Simulation summary

Sb substituting for S in BeCd3S4 in P-43m (1 in 16) was studied in DD-RSH-CAM (remark: doubtful: the run may have ended in a false, metastable or unconverged electronic or spin state), where its calculated widest gap near the Fermi level equals 1.358 eV and its calculated gap between filled and empty levels equals 0.000 eV.
Within HSE, orthorhombic ordered MgPb2S2.5Se0.5 in Pmm2 is found to have a calculated widest gap near the Fermi level of 1.085 eV and a calculated gap between filled and empty levels of 1.085 eV.
An In dopant on a Ga site (In(Ga)) (site 6 of 6) in orthorhombic Ga6AlP4As3 in Imm2 (1 in 12) was studied in HISS+SOC, where its calculated widest gap near the Fermi level equals 2.230 eV and its calculated gap between filled and empty levels equals 2.230 eV.
Within RS-DDH, monoclinic Ca3HfZr2N6 in C2/m is found to have a calculated widest gap near the Fermi level of 1.296 eV and a calculated gap between filled and empty levels of 1.296 eV.
A P dopant on an O site (P(O)) (site 3 of 5) in orthorhombic BaTiO3 in C2221 (1 in 18) was studied in HSE, where its calculated widest gap near the Fermi level equals 0.750 eV and its calculated gap between filled and empty levels equals 0.000 eV. In the lab, undoped BaTiO3 (tetragonal, P4mm) shows a band gap of 3.3 eV.
Tl2InBiBr6 in R3 was studied in HSE, where its calculated widest gap near the Fermi level equals 1.863 eV and its calculated gap between filled and empty levels equals 1.863 eV.
A neutral Cs-on-K antisite (Cs(K)) in tetragonal ordered Cs1.5K0.5S in P-4m2 (24-atom cell) was studied in DD-r2SCANH, where its calculated widest gap near the Fermi level equals 3.984 eV and its calculated gap between filled and empty levels equals 3.984 eV.
A S dopant on an O site (S(O)) (site 8 of 9) in triclinic La4Y2O9 in P1 (1 in 18) was studied in HISS, where its calculated widest gap near the Fermi level equals 5.628 eV and its calculated gap between filled and empty levels equals 5.628 eV.
Within CAM-B3LYP, tetragonal CsRbTe in P4/nmm is found to have a calculated widest gap near the Fermi level of 5.037 eV and a calculated gap between filled and empty levels of 5.037 eV.
Within r²SCAN, tetragonal K2CdTiO4 in I-4 is found to have a calculated widest gap near the Fermi level of 3.506 eV and a calculated gap between filled and empty levels of 3.506 eV.
Within HSE, m-LaVO4 is found to have a calculated widest gap near the Fermi level of 5.271 eV and a calculated gap between filled and empty levels of 5.271 eV. In the lab, it shows a band gap of 3.5 eV (monoclinic monazite, powder).
Within HSE, a Si dopant on a Bi site (Si(Bi)) (site 2 of 2) in rhombohedral LaScBi2O6 in R3 (1 in 6) (remark: doubtful: the cells may differ in a second way, such as a distortion that only some of them made, so their differences needn't come from the stated change) is found to have a calculated widest gap near the Fermi level of 1.710 eV and a calculated gap between filled and empty levels of 0.000 eV.
A Te dopant on a Se site (Te(Se)) in cubic PbSe2 in Pa-3 (1 in 16) was studied in HISS, where its calculated widest gap near the Fermi level equals 1.148 eV and its calculated gap between filled and empty levels equals 1.148 eV.
A neutral Br vacancy defect (v(Br)) in hexagonal LaBr3 (24-atom cell) was studied in HSE, where its calculated widest gap near the Fermi level equals 3.570 eV, its calculated gap between filled and empty levels equals 0.969 eV, its net spin moment of the cell equals 1 μB and its largest spin moment on one atom equals 0.179 μB. In the lab, undoped LaBr3 (P63/m) shows a band gap of 5.9 eV.
Within mTASK, a neutral Li vacancy defect (v(Li)) in trigonal Na2LiRhH6 in P-3m1 (60-atom cell) is found to have a calculated widest gap near the Fermi level of 5.149 eV and a calculated gap between filled and empty levels of 0.000 eV.
Within rVV10, a Bi dopant on a Te site (Bi(Te)) (site 1 of 2) in monoclinic ordered AlTeBr0.5I0.5 in Cm (1 in 12) is found to have a calculated widest gap near the Fermi level of 1.424 eV and a calculated gap between filled and empty levels of 0.000 eV.
Within HSE, a Pb dopant on a Mn site (Pb(Mn)) in orthorhombic LuMnO3 (25% Pb) is found to have a calculated widest gap near the Fermi level of 1.231 eV, a calculated gap between filled and empty levels of 1.231 eV, a net spin moment of the cell of 11 μB and a largest spin moment on one atom of 3.449 μB. Measurements on undoped LuMnO3 (P63cm) find a band gap of 1.1 eV (single crystal, onset of optical conductivity).
A S dopant on a Cl site (S(Cl)) in rhombohedral CsClF6 in R-3m (1 in 4) was studied in HSE, where its calculated widest gap near the Fermi level equals 2.224 eV, its calculated gap between filled and empty levels equals 0.034 eV, its net spin moment of the cell equals 1 μB and its largest spin moment on one atom equals 0.151 μB.
Within WC, a neutral Tl vacancy defect (v(Tl)) in tetragonal Rb4TlF5 in I4 (40-atom cell) is found to have a calculated widest gap near the Fermi level of 3.264 eV and a calculated gap between filled and empty levels of 0.337 eV.
Within HSE, a neutral Te-on-Se antisite (Te(Se)) in orthorhombic K3NbSe2Te2 in Fmm2 (32-atom cell) is found to have a calculated widest gap near the Fermi level of 1.903 eV and a calculated gap between filled and empty levels of 1.903 eV.
Within N12, Pb substituting for Na (site 1 of 2) in Na2InRhO4 in P2/m (1 in 8) is found to have a calculated widest gap near the Fermi level of 1.020 eV and a calculated gap between filled and empty levels of 0.000 eV.
Within DSH, orthorhombic InTaO4 in Pnc2 is found to have a calculated widest gap near the Fermi level of 6.167 eV and a calculated gap between filled and empty levels of 6.167 eV.
A Bi dopant on a Sb site (Bi(Sb)) (site 4 of 4) in orthorhombic Ga5AlAs2Sb4 in Pmm2 (1 in 8) was studied in HSE, where its calculated widest gap near the Fermi level equals 0.752 eV and its calculated gap between filled and empty levels equals 0.752 eV.
Within HSE, the neutral Ar interstitial (Ar(i)) in trigonal LiRhSe2 in P-3m1 (36-atom cell) is found to have a calculated widest gap near the Fermi level of 1.242 eV and a calculated gap between filled and empty levels of 1.242 eV.